Simulation summary

With LAK, we obtain for a 2D form of GePb$_{3}$Se$_{4}$ (remark: doubtful) a CBM depth below vacuum of 2.68 eV.
Calculations on Pt3CaBaO8 [R3m, no. 160] with HSE06@PBE yield a computed lowest direct band-gap energy E$_{dir}$ of 2.309 eV.
With SCAN, we obtain for Si$_{2}$TiV [P2$_{1}$/m] (remark: doubtful: it includes the strain energy of another functional's geometry) a formation energy per atom of -0.56 eV/atom.
With rigid-ion Morse (force field), we obtain for ZnAl2O4 spinel [Fd-3m] (+1.2% biaxial strain in the (001) plane) a strain energy E$_{s}$ of 1.848 meV/atom and an avg. in-plane stress (+ = tension) of 2.613 GPa.
Calculations on CuNiZr [P$\bar{6}$2m] (-0.75% uniaxial strain along [1-100]) with PBE yield a mean lateral strain ε$_{lat}$ of 0.315 %.
With LDA, we obtain for ZnIn$_{2}$S$_{4}$ (indium zinc sulfide) [Fd$\bar{3}$m] (+1.6% uniaxial strain along [111]) a strain energy E$_{s}$ of 1.799 meV/atom and a stress along the uniaxial loading direction (positive for tension) of 1.834 GPa.
With PBEsol, we obtain for K$_{2}$S$_{3}$ (dipotassium trisulfide) [Cmc2$_{1}$] (+3% biaxial strain in the (001) plane) a maximum distance from K to its first-shell neighbors of 3.606 Å and a lattice strain Δd/d$_{0}$ of the (001) planes of -1.880 %.
With vdW-DF, we obtain for GeHgN$_{2}$ [P$\bar{6}$m2] a formation energy per atom of 1.00 eV/atom.
Calculations on FeMnO$_{6}$Sr$_{2}$ [Fm$\bar{3}$m] with PBEsol yield a maximum atom-resolved spin moment of 2.958 μ_B.
With LDA, we obtain for B$_{2}$N$_{3}$Sc [Amm2] (remark: doubtful: the gap is so narrow that the bands may be inverted) a m$_{e}$* of 1.02 m_0.
Measurements on NaFeO2 (Pna21) find a volume of 13.60 Å³/atom (diffraction). With SevenNet-0 (machine-learned potential), we obtain for NaFeO$_{2}$ (sodium ferrite) [C2/m] (remark: doubtful) an atomic volume of 11.0 Å³ per atom.
Calculations on Cs2HgSe [Fm-3m] (on the lattice of Cs2HgTe) with vdW-DF-C09 yield a shear modulus (VRH average) of 6.39 GPa, a modulus of elasticity (Hill average) of 16.39 GPa, an elastic stiffness coefficient c$_{11}$ of 16.18 GPa, an elastic stiffness coefficient c$_{12}$ of 10.79 GPa and an elastic stiffness coefficient c$_{44}$ of 11.24 GPa.
Calculations on a 2D form of GaIn$_{3}$S$_{4}$ (-0.5% biaxial strain in its plane) with HSE03 (remark: doubtful) yield a CBM depth below vacuum of 4.12 eV.
Calculations on MoS$_{2}$Se$_{6}$W$_{3}$ [P3m1] (-2.4% uniaxial strain along [11-20]) with rev-vdW-DF2 (remark: doubtful) yield a m$_{e}$* of 0.50 m_0.
With PBE, we obtain for HfO$_{6}$Sr$_{2}$Zr [P4mm] a crystal density of 6.234 g/cc, an average nearest-neighbor distance of 2.197 Å, a lattice parameter a of 4.150 Å, a length of lattice vector c of 8.365 Å and a shortest Zr nearest-neighbor distance of 2.048 Å.
With PBE+D3(BJ), we obtain for PtS$_{4}$W [C2/m] (at 3 GPa) an atomic volume of 18.0 Å³ per atom.
Calculations on C$_{2}$SiTi [R3m] (on the lattice of HfSiC2) with GW (G0W0 from PBE) yield a computed lowest direct band-gap energy E$_{dir}$ of 1.928 eV.
With GW (G0W0 from PBE), we obtain for STeW [P6$_{3}$mc] a computed lowest direct band-gap energy E$_{dir}$ of 1.851 eV.
With PBE+SOC, we obtain for a 2D form of MoReS$_{4}$ (+1% biaxial strain in its plane) a workfunction of 4.50 eV.
With PBEsol, we obtain for AgMgNa$_{4}$ [I422] a density of states within about 0.2 eV of the Fermi energy of 0.427 states/eV per atom.
With PBEsol, we obtain for Au$_{2}$CoCu [C2/m] a lattice parameter a of 8.652 Å, a b of 2.741 Å, a length of lattice vector c of 4.898 Å, a crystal density of 14.99 g/cc, an average nearest-neighbor distance of 2.656 Å and a ∠(a, c) of the conventional cell of 99.93 deg.
When unstrained MgAg3 (Pm-3m) is measured, the volume is 17.34 Å³/atom (diffraction). Calculations on L12 MgAg3 [Pm-3m] (+0.5% biaxial strain in the (001) plane) with PBEsol yield an atomic volume of 17.0 Å³ per atom.
Calculations on Au$_{2}$Li$_{7}$N$_{3}$ [R$\bar{3}$m] with PBE+D3 (remark: without LO-TO splitting) yield a maximum zone-center phonon frequency (no LO-TO splitting) of 796 cm-1.
Calculations on LiNaNb$_{2}$O$_{6}$ [R3] (+2% biaxial strain in the (0001) plane, other dimensions held) with PBEsol yield a computed lowest direct band-gap energy E$_{dir}$ of 3.072 eV.
Calculations on Mn$_{6}$Rh$_{2}$Zn$_{5}$ [I$\bar{4}$2m] with PBE yield an atomic volume of 14.2 Å³ per atom.
With PBEsol, we obtain for LuNbSe6 [Pm] (at 3 GPa) a density of states within about 0.2 eV of the Fermi energy of 0.247 states/eV per atom.
With GFN1-xTB (tight binding), we obtain for As$_{3}$In$_{4}$P [Pmm2] a frequency of the lowest Γ-point optical mode (negative values denote imaginary frequencies) of 12.57 cm-1.
In experiments on Pb0.5Sn0.5Te (alloy, cubic rocksalt, Fm-3m), the highest zone-centre phonon is 29.04 cm⁻¹ (5 K, inelastic neutron scattering). With PBE, we obtain for PbSnTe2 [Pmm2] (remark: without LO-TO splitting) a maximum zone-center phonon frequency (no LO-TO splitting) of 76 cm-1.
Calculations on FeRu$_{2}$V [Fm$\bar{3}$m] with SevenNet-l3i5 (machine-learned potential) yield a formation energy per atom of -0.13 eV/atom.
Experimentally, CaWO4 (I41/a) has a highest zone-centre phonon of 910 cm⁻¹ (spontaneous Raman). With r2SCAN, we obtain for scheelite calcium tungsten oxide (remark: without LO-TO splitting) a maximum zone-center phonon frequency (no LO-TO splitting) of 925 cm-1.
With PBE, we obtain for B$_{8}$CrW [C2/m] (-1.5% biaxial strain in the (100) plane) a maximum distance from W to its first-shell neighbors of 2.287 Å and a lattice strain Δd/d$_{0}$ of the (100) planes of 0.686 %.
Calculations on FeMnNi$_{3}$Pd$_{3}$ [Pmmm] (at 4.5 GPa) with PBEsol yield a total magnetic moment per atom of 1.21 μB per atom.